First-principles data

At the PBE+D3 level, spinel Co3O4 (remark: D3 may have made this false; the highest polar mode's) shows a TO phonon at Γ of 601 cm⁻¹.
Measurements on GdRh (Pm-3m) find a formation enthalpy of -0.7504 eV/atom (powder, direct synthesis calorimetry). According to r2SCAN+D4, CsCl-type GdRh has an energy of formation of -0.8 eV per atom.
Experiment gives Bi2Te3 (R-3m) a highest zone-centre phonon of 133 cm⁻¹ (rhombohedral, 300 K, Raman). According to r2SCAN+D3, alpha-Bi2Te3 (remark: without LO-TO splitting) has a top optical phonon of 146 cm⁻¹.
At the r2SCAN meta-GGA level, tetragonal Au2Hf (space group I4/mmm, tetragonal) shows an energy of formation of -0.6 eV per atom.
According to revPBE+D3, green phase BaCuGd2O5 (remark: of the electrons alone, at long wavelengths) has a refractive index of 2.59 and a birefringence of 0.481.
In experiments on MgO4W (P2/c), a = 4.689, b = 5.675, c = 4.929 Å (on the paper's own axes). According to B3LYP, monoclinic MgO4W has a lattice constant a of 4.714 Å, a lattice constant b of 5.739 Å, a lattice constant c of 4.959 Å and a cell angle β of 90.63 degrees.
In the lab, B6Sr (Pm-3m) shows a band gap of 1.15 eV (cubic hexaboride, single crystal, ARPES). At the r2SCAN with spin-orbit coupling level, cubic B6Sr (space group Pm-3m, cubic) (on the HSE06 structure) shows a theoretical band gap of 0.0 eV.
At the LAK level, marcasite-type FeSe2 (space group Pnnm, orthorhombic) (remark: in its own antiferromagnetic order) shows a net moment of 0.0 μB per atom.